According to HSEsol, Zn2InPN4 [I-4] (on the lattice of Zn2GaPN4) has a calculated minimum direct band gap of 3.841 eV. According to HSE06, Hf2ZrTiO8 [Cmm2] has a calculated minimum direct band gap of 4.336 eV. At the HSE06 level, Na2SiTeO6 [R3] shows a calculated minimum direct band gap of 5.400 eV. According to B1WC, In2GaAlSb4 [R3m] has a calculated minimum direct band gap of 0.506 eV. At the evGW0@PBEsol level, Ba2SiGeO6 [P21] shows a calculated minimum direct band gap of 6.773 eV. At the HSE12s level, Ag2Ga2TeSe3 [C2] shows a calculated minimum direct band gap of 1.452 eV. According to r²SCAN0, Al3PSb2 [P3m1] (at 4.5 GPa) has a calculated minimum direct band gap of 2.079 eV. According to evGW0@r²SCAN, Sn3SSe5 [R3] (shear strain of +3.6% between the [1-100] and [11-20] directions) has a calculated minimum direct band gap of 1.562 eV. Experiment gives unstrained Sn3SSe5 (alloy, P-3m1) an optical gap of 1.41 eV (300 K, piezoreflectance). According to GW (G0W0@PBEsol), Ba2Nb2O7 [C2/m] ([010] axis strained by +3%, remaining dimensions unchanged) has a calculated minimum direct band gap of 5.728 eV. According to HSE06, CaPtH4 [Immm] has a calculated minimum direct band gap of 2.525 eV. At the HSE06 level, KIrSe2 [P-3m1] shows a calculated minimum direct band gap of 2.211 eV. At the PBEsol+D3(BJ) level, zinc-blende GaN shows a calculated minimum direct band gap of 1.808 eV. Measurements on it find a band gap of 3.3 eV (zincblende, 0 K, direct). At the PBE0 level, Rb2Li2CaZnSe4 [C222] (shear strain of +3.38% between the [010] and [001] directions) shows a calculated minimum direct band gap of 3.991 eV. At the r2SCAN level, Ag2GeTe2S [Cmc21] (at a pressure of 2 GPa) shows a calculated minimum direct band gap of 0.541 eV. According to HSE06, CuCd2GaSe4 [I-42m] (same cell size and shape as CuHg2GaSe4) has a calculated minimum direct band gap of 1.312 eV. According to HSE06, CsRb2InBr4 [P2/m] has a calculated minimum direct band gap of 4.133 eV. According to HISS, Föppl-structure LiO (+2% equibiaxial strain in (11-20), other strain components zero) has a calculated minimum direct band gap of 5.490 eV. Measurements on unstrained LiO (P63/mmc) find an optical gap of 3.0 eV (powder, 295 K, UV/Vis diffuse reflectance). According to AK13, Y2ScInN4 [Pmm2] (under uniaxial strain of -1.2% in the [001] direction) has a calculated minimum direct band gap of 1.476 eV. At the PBEsol level, ordered In0.5Al0.5N [P3m1] (-0.5% isotropic strain within the (11-20) plane) shows a calculated minimum direct band gap of 0.973 eV. In the lab, In0.5Al0.5N (alloy, wurtzite, P63mc) shows an optical gap of 2.56 eV (film, sputtered on sapphire, degenerate n-type 10^20-10^21 cm-3, Burstein-Moss shifted). According to HSE06, CsAgCl2 [R-3m] has a calculated minimum direct band gap of 5.381 eV. At the r²SCANh level, Al8P4As3Sb [P3m1] (under uniaxial strain of -2.25% in the [11-20] direction) shows a calculated minimum direct band gap of 1.285 eV. According to ωB97X, ordered Sn0.25Si0.375Ge0.375 [Pm] (under uniaxial strain of -1% in the [001] direction) (remark: doubtful) has a calculated minimum direct band gap of 5.026 eV. At the LDA level, NiAs-type MgTe [P63/mmc] shows a calculated minimum direct band gap of 1.844 eV. When MgTe (F-43m) is measured, the band gap is 3.5 eV (quoted in the Experimental column of Table 1). According to HISS+SOC, In2Al5As7 [I-4m2] has a calculated minimum direct band gap of 2.067 eV. At the HSE06 level, W3MoSe2Te6 [P3m1] (+2.4% uniaxial strain along [1-100]) shows a calculated minimum direct band gap of 0.472 eV. At the GW (G0W0@r²SCAN) level, MgS2 [Pa-3] shows a calculated minimum direct band gap of 4.487 eV. At the B3LYP+SOC level, ordered Mg0.2Hg0.8Se [R3m] (same cell size and shape as MgCd4Se5) shows a calculated minimum direct band gap of 0.267 eV. At the WC level, Na2InGaTe4 [I-4] shows a calculated minimum direct band gap of 1.328 eV. According to r2SCAN, Rb2LiIrBr6 [P-3m1] (-1.2% isotropic strain within the (11-20) plane) has a calculated minimum direct band gap of 1.982 eV. At the r²SCAN+rVV10 level, In5GaSe3S3 [P3m1] (+0.75% isotropic strain within the (0001) plane) shows a calculated minimum direct band gap of 0.816 eV. At the evGW@r²SCAN level, MgZn5Se6 [P3m1] shows a calculated minimum direct band gap of 3.145 eV. At the PBEsol level, Ga4NAs2P [I-42m] shows a calculated minimum direct band gap of 0.165 eV.